DFT results

At the SevenNet-0 (machine-learned potential) level, the Bi_Te defect (next to 3 Pd) in PtPdTe2 (space group #160) (site fraction 1/14) (remark: doubtful: it includes the strain energy of another functional's geometry) shows a substitution energy of 0.22 eV.
At the DFT (PBEsol) level, the Li_Hg defect in HgZn2SeTe2 (space group #119) (site fraction 1/5) shows a lattice constant a of 4.209 Å, a lattice constant c of 18.57 Å, a mean distance from the doped site to its 4 nearest neighbours of 2.646 Å and a change in volume per atom of -1.702 %.
At the DFT (PBEsol) level, a Heusler SnRh2Mn(110) slab (t_film = 8.8 Å) shows a work function of 4.67 eV.
According to optB88-vdW, a GaIn2As3(100) slab (space group #119) (t_film = 6.3 Å) has an ionization energy of 4.97 eV.
At the MACE-MPA-0 (machine-learned potential) level, a NiCoFe2(110) slab (space group #123) (t_film = 6.1 Å) shows a surface energy of 2.10 J/m².
According to PBEsol+D3(BJ), the (100) surface of ZnO (space group P42/mnm) (11.0 Å film) has a surface energy of 1.18 J/m².
According to r2SCAN meta-GGA, the O_N defect (next to 3 Al and 1 Ga) in ordered In0.2Ga0.4Al0.4N (space group #160) (6.67% O doping) has a lattice constant a of 3.214 Å, a lattice constant c of 40.05 Å, a mean distance from the doped site to its 4 nearest neighbours of 2.032 Å and a change in volume per atom of 1.115 %.
At the DFT (PBE) level, AlNiCoTi (space group #99) shows a lattice constant a of 2.985 Å and a lattice constant c of 5.739 Å.
At the DFT (PBEsol) level, a Zn2PI(11-20) slab (space group #156) (t_film = 4.0 Å) shows a surface energy of 0.27 J/m².
Experimentally, Ni2Ta (I4/mmm) has a volume of 13.11 Å³/atom (diffraction). According to PET-OMat-S (machine-learned potential), Ni2Ta (space group #139) has a volume of 13.2 Å³ per atom.
At the r2SCAN meta-GGA level, TlGaTe2 (space group I4/mcm) shows a calculated smallest direct gap of 0.882 eV.
At the DFT-LDA level, the Fe_Ir defect in Ir2CoPdSi8 (space group #65) (site fraction 1/4) shows a density of states within about 0.4 eV of the Fermi level of 0.329 states/eV per atom.